Formula; Space group; System; measured; Functional; Remark; Result
Ta7TiC8; Pmmm; -; -; PET-OMat-S (machine-learned potential); -; minimum optical phonon frequency ω_min at the Γ point (imaginary modes negative) 78.14 cm⁻¹
Se; Pm-3m, No. 221; -; Se (P21/c): volume 30.13 Å³/atom (diffraction); PBE+D3(BJ); -; volume per atom 21.7 Å³/atom
MgSiNSb; P3m1, No. 156; -2% uniaxial strain along [0001]; -; SevenNet-0+D3(BJ) (machine-learned potential); "doubtful: it relaxed to a cell whose proportions differ from the given one's by over 8%; without LO-TO splitting"; highest-frequency Γ mode without LO–TO splitting 843 cm⁻¹
Be5Pd; F-43m, No. 216; +1% biaxial strain in the (110) plane; -; PBEsol; -; DOS near EF (about ±0.2 eV) 0.150 states/eV per atom
AsGa2Al3N6; Cm, No. 8; -; -; MACE-MPA-0 (machine-learned potential); -; minimum optical phonon frequency ω_min at the Γ point (imaginary modes negative) 80.82 cm⁻¹
cubic BaTiO3; -; +2% uniaxial strain along [001]; unstrained BaTiO3 (Pm-3m): band gap 3.41 eV (thermal gap from high-temperature equilibrium conductivity (above 600 C), conductivity minimum vs PO2); HSE06; -; calculated electronic band gap 3.13 eV
Co2Pd4Ge2Si; Pm, No. 6; -; -; PBE; -; average first-shell bond length around the Co site 2.732 angstrom
β-Si3N4; P63/m; -1% biaxial strain in the (10-10) plane; unstrained Si3N4 (amorphous): band gap 5.0 eV (approximate value); HSE06@PBE; -; calculated electronic band gap 5.98 eV